K2Li2SrP2 (space group R-3m) by DFT (PBEsol) => volume per atom 29.6 A^3/atom
Ti₃S₃Se₂Te (space group R3), at 2 GPa by r2SCAN+D3(BJ) => volume per atom 20.4 A^3/atom
Cu2SiTe2S (space group Cm) by HISS+SOC => volume per atom 22.9 A^3/atom
CdSnZn₂Te₄ (space group I4̄), -1.5% uniaxial strain along [001] by PBEsol+D3(BJ) => volume per atom 33.1 A^3/atom
Sr₃Y₄O₉ (space group R3) by HSE06 hybrid DFT => volume per atom 16.0 A^3/atom
In₂Au₄PBi (space group I4/mmm) by DFT (PBEsol) => volume per atom 21.7 A^3/atom
In₄Al₂P₃As₃ (space group P3m1), at 4 GPa by PET-OMat-S (machine-learned potential) => volume per atom 24.4 A^3/atom
Cs₂ScInTe₄ (space group C2) by DFT (PBEsol) => volume per atom 41.9 A^3/atom
chalcopyrite ZnSiAs₂ (space group I4̄2d) by DFT-LDA => volume per atom 20.9 A^3/atom
BeZnSe2 (space group R-3m) by SevenNet-l3i5 (machine-learned potential) => volume per atom 16.9 A^3/atom
BaAu₂AlGe (space group F222) by rev-vdW-DF2 => volume per atom 23.5 A^3/atom
KNaSrSn (space group F4̄3m) by DFT (PBEsol) => volume per atom 32.3 A^3/atom
CoBr₃ (space group C2/m) by rVV10 => volume per atom 24.7 A^3/atom
Li₂ReBr₂Cl₄ (space group P1̄) by rVV10 (remark: not the ground state) => volume per atom 23.0 A^3/atom
L12 Fe₃Ga by r2SCAN meta-GGA => volume per atom 12.1 A^3/atom [lab value: volume 12.45 Å³/atom (diffraction)]
La₂AgAl₇ (space group P4̄m2) by DFT (PBEsol) => volume per atom 20.6 A^3/atom